We ran r2SCAN+rVV10 on Bi2 O2 Sr2 Te3 [No. 12] and found that its bulk-to-shear modulus ratio is 1.91, its speed of sound (longitudinal) is 3.09 km/s, its shear wave velocity is 1.72 km/s, its mean acoustic wave velocity is 1.91 km/s, its Debye characteristic temperature is 188 K and its minimum lattice thermal conductivity κ<sub>min</sub> is 0.39 W m⁻¹ K⁻¹. We ran r2SCAN on Li2C2O4 [P21/c] and found that its bulk-to-shear modulus ratio is 1.31, its speed of sound (longitudinal) is 5.14 km/s, its shear wave velocity is 3.16 km/s, its mean acoustic wave velocity is 3.49 km/s, its Debye characteristic temperature is 489 K and its minimum lattice thermal conductivity κ<sub>min</sub> is 1.4 W m⁻¹ K⁻¹. We ran r2SCAN on Mn1 Ru5 V4 [No. 123] (remark: metallic, and in good metals electrons carry most of the heat) and found that its bulk-to-shear modulus ratio is 2.20, its speed of sound (longitudinal) is 6.32 km/s, its shear wave velocity is 3.36 km/s, its mean acoustic wave velocity is 3.75 km/s, its Debye characteristic temperature is 469 K and its minimum lattice thermal conductivity κ<sub>min</sub> is 1.3 W m⁻¹ K⁻¹. When ZnMn<sub>2</sub>O<sub>4</sub> (zinc manganite) [No. 88] is calculated with r2SCAN+U, the bulk-to-shear modulus ratio is 2.96, the speed of sound (longitudinal) is 6.88 km/s, the shear wave velocity is 3.32 km/s, the mean acoustic wave velocity is 3.73 km/s, the Debye characteristic temperature is 504 K and the minimum lattice thermal conductivity κ<sub>min</sub> is 1.5 W m⁻¹ K⁻¹. We ran r2SCAN on B10 Ca2 Ir1 [No. 55] (remark: metallic, and in good metals electrons carry most of the heat) and found that its bulk-to-shear modulus ratio is 1.47, its speed of sound (longitudinal) is 8.44 km/s, its shear wave velocity is 5.04 km/s, its mean acoustic wave velocity is 5.58 km/s, its Debye characteristic temperature is 758 K and its minimum lattice thermal conductivity κ<sub>min</sub> is 2.1 W m⁻¹ K⁻¹. We ran r2SCAN on Ge1 Hf1 Ru1 [No. 189] (remark: metallic, and in good metals electrons carry most of the heat) and found that its bulk-to-shear modulus ratio is 2.00, its speed of sound (longitudinal) is 5.30 km/s, its shear wave velocity is 2.90 km/s, its mean acoustic wave velocity is 3.24 km/s, its Debye characteristic temperature is 381 K and its minimum lattice thermal conductivity κ<sub>min</sub> is 0.97 W m⁻¹ K⁻¹. We ran r2SCAN on Ni1 S8 Ta4 [No. 194] (remark: metallic, and in good metals electrons carry most of the heat) and found that its bulk-to-shear modulus ratio is 1.39, its speed of sound (longitudinal) is 4.70 km/s, its shear wave velocity is 2.85 km/s, its mean acoustic wave velocity is 3.15 km/s, its Debye characteristic temperature is 359 K and its minimum lattice thermal conductivity κ<sub>min</sub> is 0.85 W m⁻¹ K⁻¹. We ran r2SCAN+rVV10 on S4 Sn1 Sr2 [No. 62] and found that its bulk-to-shear modulus ratio is 2.81, its speed of sound (longitudinal) is 4.10 km/s, its shear wave velocity is 2.02 km/s, its mean acoustic wave velocity is 2.26 km/s, its Debye characteristic temperature is 217 K and its minimum lattice thermal conductivity κ<sub>min</sub> is 0.47 W m⁻¹ K⁻¹. We ran r2SCAN on B2 Ge1 Rh5 Sc2 [No. 127] (remark: metallic, and in good metals electrons carry most of the heat) and found that its bulk-to-shear modulus ratio is 2.06, its speed of sound (longitudinal) is 6.35 km/s, its shear wave velocity is 3.45 km/s, its mean acoustic wave velocity is 3.85 km/s, its Debye characteristic temperature is 485 K and its minimum lattice thermal conductivity κ<sub>min</sub> is 1.3 W m⁻¹ K⁻¹. When Hf2TiIrAu2Al3 [Amm2] is calculated with r2SCAN (remark: metallic, and in good metals electrons carry most of the heat), the bulk-to-shear modulus ratio is 2.19, the speed of sound (longitudinal) is 4.72 km/s, the shear wave velocity is 2.51 km/s, the mean acoustic wave velocity is 2.81 km/s, the Debye characteristic temperature is 323 K and the minimum lattice thermal conductivity κ<sub>min</sub> is 0.81 W m⁻¹ K⁻¹. When Ge1 Rh5 Ti2 [No. 55] is calculated with r2SCAN (remark: metallic, and in good metals electrons carry most of the heat), the bulk-to-shear modulus ratio is 2.19, the speed of sound (longitudinal) is 6.13 km/s, the shear wave velocity is 3.27 km/s, the mean acoustic wave velocity is 3.65 km/s, the Debye characteristic temperature is 451 K and the minimum lattice thermal conductivity κ<sub>min</sub> is 1.2 W m⁻¹ K⁻¹. When Cr1 Pt7 [No. 225] is calculated with r2SCAN (remark: metallic, and in good metals electrons carry most of the heat), the bulk-to-shear modulus ratio is 3.66, the speed of sound (longitudinal) is 4.20 km/s, the shear wave velocity is 1.88 km/s, the mean acoustic wave velocity is 2.12 km/s, the Debye characteristic temperature is 255 K and the minimum lattice thermal conductivity κ<sub>min</sub> is 0.72 W m⁻¹ K⁻¹. When C1 Rh2 Y6 [No. 14] is calculated with r2SCAN (remark: metallic, and in good metals electrons carry most of the heat), the bulk-to-shear modulus ratio is 2.42, the speed of sound (longitudinal) is 4.19 km/s, the shear wave velocity is 2.16 km/s, the mean acoustic wave velocity is 2.42 km/s, the Debye characteristic temperature is 249 K and the minimum lattice thermal conductivity κ<sub>min</sub> is 0.57 W m⁻¹ K⁻¹. When C<sub>6</sub>H<sub>6</sub>Cl<sub>2</sub>KNO<sub>3</sub>S [No. 14] is calculated with r2SCAN+rVV10, the bulk-to-shear modulus ratio is 2.19, the speed of sound (longitudinal) is 3.71 km/s, the shear wave velocity is 1.98 km/s, the mean acoustic wave velocity is 2.21 km/s, the Debye characteristic temperature is 285 K and the minimum lattice thermal conductivity κ<sub>min</sub> is 0.80 W m⁻¹ K⁻¹. When Au3 La2 Mg1 Zn4 [No. 115] is calculated with r2SCAN (remark: metallic, and in good metals electrons carry most of the heat), the bulk-to-shear modulus ratio is 3.99, the speed of sound (longitudinal) is 3.47 km/s, the shear wave velocity is 1.50 km/s, the mean acoustic wave velocity is 1.70 km/s, the Debye characteristic temperature is 183 K and the minimum lattice thermal conductivity κ<sub>min</sub> is 0.47 W m⁻¹ K⁻¹. We ran r2SCAN+U on CrSbO4 [I-4m2] and found that its bulk-to-shear modulus ratio is 2.08, its speed of sound (longitudinal) is 7.07 km/s, its shear wave velocity is 3.82 km/s, its mean acoustic wave velocity is 4.27 km/s, its Debye characteristic temperature is 554 K and its minimum lattice thermal conductivity κ<sub>min</sub> is 1.6 W m⁻¹ K⁻¹. When 1T-titanium diselenide [No. 164] is calculated with r2SCAN+rVV10, the bulk-to-shear modulus ratio is 1.46, the speed of sound (longitudinal) is 3.68 km/s, the shear wave velocity is 2.20 km/s, the mean acoustic wave velocity is 2.44 km/s, the Debye characteristic temperature is 259 K and the minimum lattice thermal conductivity κ<sub>min</sub> is 0.57 W m⁻¹ K⁻¹. Experiment gives TiSe2 (P-3m1) a Debye temperature of 244 K (hexagonal layered, charge density wave state, ceramic, calorimetric, low-temperature heat capacity fit). When B1 Lu1 Ni4 [No. 191] is calculated with r2SCAN (remark: metallic, and in good metals electrons carry most of the heat), the bulk-to-shear modulus ratio is 2.12, the speed of sound (longitudinal) is 5.51 km/s, the shear wave velocity is 2.96 km/s, the mean acoustic wave velocity is 3.31 km/s, the Debye characteristic temperature is 433 K and the minimum lattice thermal conductivity κ<sub>min</sub> is 1.2 W m⁻¹ K⁻¹. We ran r2SCAN on Al2 Ga1 Ge1 La2 [No. 187] (remark: metallic, and in good metals electrons carry most of the heat) and found that its bulk-to-shear modulus ratio is 1.31, its speed of sound (longitudinal) is 5.19 km/s, its shear wave velocity is 3.19 km/s, its mean acoustic wave velocity is 3.52 km/s, its Debye characteristic temperature is 363 K and its minimum lattice thermal conductivity κ<sub>min</sub> is 0.77 W m⁻¹ K⁻¹. We ran r2SCAN on Fe3 Ta2 V1 [No. 166] (remark: metallic, and in good metals electrons carry most of the heat) and found that its bulk-to-shear modulus ratio is 2.27, its speed of sound (longitudinal) is 5.28 km/s, its shear wave velocity is 2.78 km/s, its mean acoustic wave velocity is 3.11 km/s, its Debye characteristic temperature is 387 K and its minimum lattice thermal conductivity κ<sub>min</sub> is 1.1 W m⁻¹ K⁻¹. When Ga3 Mg2 Zn3 [No. 47] is calculated with r2SCAN (remark: metallic, and in good metals electrons carry most of the heat), the bulk-to-shear modulus ratio is 2.78, the speed of sound (longitudinal) is 4.14 km/s, the shear wave velocity is 2.04 km/s, the mean acoustic wave velocity is 2.29 km/s, the Debye characteristic temperature is 268 K and the minimum lattice thermal conductivity κ<sub>min</sub> is 0.70 W m⁻¹ K⁻¹. When Ca2 Pt1 [No. 225] is calculated with r2SCAN (remark: metallic, and in good metals electrons carry most of the heat), the bulk-to-shear modulus ratio is 2.41, the speed of sound (longitudinal) is 3.66 km/s, the shear wave velocity is 1.89 km/s, the mean acoustic wave velocity is 2.12 km/s, the Debye characteristic temperature is 208 K and the minimum lattice thermal conductivity κ<sub>min</sub> is 0.45 W m⁻¹ K⁻¹. When Rh2CuIn [Fm-3m] is calculated with r2SCAN (remark: metallic, and in good metals electrons carry most of the heat), the bulk-to-shear modulus ratio is 3.16, the speed of sound (longitudinal) is 4.94 km/s, the shear wave velocity is 2.33 km/s, the mean acoustic wave velocity is 2.62 km/s, the Debye characteristic temperature is 319 K and the minimum lattice thermal conductivity κ<sub>min</sub> is 0.89 W m⁻¹ K⁻¹. When Al1 Nb2 V3 [No. 194] is calculated with r2SCAN (remark: metallic, and in good metals electrons carry most of the heat), the bulk-to-shear modulus ratio is 3.40, the speed of sound (longitudinal) is 6.12 km/s, the shear wave velocity is 2.81 km/s, the mean acoustic wave velocity is 3.17 km/s, the Debye characteristic temperature is 381 K and the minimum lattice thermal conductivity κ<sub>min</sub> is 1.1 W m⁻¹ K⁻¹. When Bi1 Ca1 O6 Ta1 [No. 163] is calculated with r2SCAN, the bulk-to-shear modulus ratio is 2.18, the speed of sound (longitudinal) is 4.80 km/s, the shear wave velocity is 2.56 km/s, the mean acoustic wave velocity is 2.86 km/s, the Debye characteristic temperature is 353 K and the minimum lattice thermal conductivity κ<sub>min</sub> is 0.95 W m⁻¹ K⁻¹. We ran r2SCAN on SrO<sub>2</sub> (strontium peroxide) [No. 139] and found that its bulk-to-shear modulus ratio is 1.77, its speed of sound (longitudinal) is 5.65 km/s, its shear wave velocity is 3.20 km/s, its mean acoustic wave velocity is 3.56 km/s, its Debye characteristic temperature is 441 K and its minimum lattice thermal conductivity κ<sub>min</sub> is 1.2 W m⁻¹ K⁻¹. When Ir6 Mo1 Ti1 [No. 123] is calculated with r2SCAN (remark: metallic, and in good metals electrons carry most of the heat), the bulk-to-shear modulus ratio is 1.50, the speed of sound (longitudinal) is 5.87 km/s, the shear wave velocity is 3.49 km/s, the mean acoustic wave velocity is 3.87 km/s, the Debye characteristic temperature is 474 K and the minimum lattice thermal conductivity κ<sub>min</sub> is 1.2 W m⁻¹ K⁻¹. When TaNbSb4 [Cm] is calculated with r2SCAN (remark: metallic, and in good metals electrons carry most of the heat), the bulk-to-shear modulus ratio is 1.39, the speed of sound (longitudinal) is 4.74 km/s, the shear wave velocity is 2.88 km/s, the mean acoustic wave velocity is 3.18 km/s, the Debye characteristic temperature is 334 K and the minimum lattice thermal conductivity κ<sub>min</sub> is 0.73 W m⁻¹ K⁻¹. We ran r2SCAN+U on Co2 In1 O6 Sn1 [No. 146] and found that its bulk-to-shear modulus ratio is 2.29, its speed of sound (longitudinal) is 6.47 km/s, its shear wave velocity is 3.40 km/s, its mean acoustic wave velocity is 3.80 km/s, its Debye characteristic temperature is 511 K and its minimum lattice thermal conductivity κ<sub>min</sub> is 1.5 W m⁻¹ K⁻¹. When Co6 Pb1 Y12 [No. 204] is calculated with r2SCAN (remark: metallic, and in good metals electrons carry most of the heat), the bulk-to-shear modulus ratio is 1.58, the speed of sound (longitudinal) is 4.16 km/s, the shear wave velocity is 2.44 km/s, the mean acoustic wave velocity is 2.70 km/s, the Debye characteristic temperature is 278 K and the minimum lattice thermal conductivity κ<sub>min</sub> is 0.60 W m⁻¹ K⁻¹. We ran r2SCAN+U on Ca1 Cu3 O12 V4 [No. 148] and found that its bulk-to-shear modulus ratio is 1.89, its speed of sound (longitudinal) is 8.47 km/s, its shear wave velocity is 4.72 km/s, its mean acoustic wave velocity is 5.25 km/s, its Debye characteristic temperature is 734 K and its minimum lattice thermal conductivity κ<sub>min</sub> is 2.2 W m⁻¹ K⁻¹. When Ag1 Ba1 O9 P3 [No. 19] is calculated with r2SCAN, the bulk-to-shear modulus ratio is 2.26, the speed of sound (longitudinal) is 4.04 km/s, the shear wave velocity is 2.13 km/s, the mean acoustic wave velocity is 2.38 km/s, the Debye characteristic temperature is 291 K and the minimum lattice thermal conductivity κ<sub>min</sub> is 0.78 W m⁻¹ K⁻¹.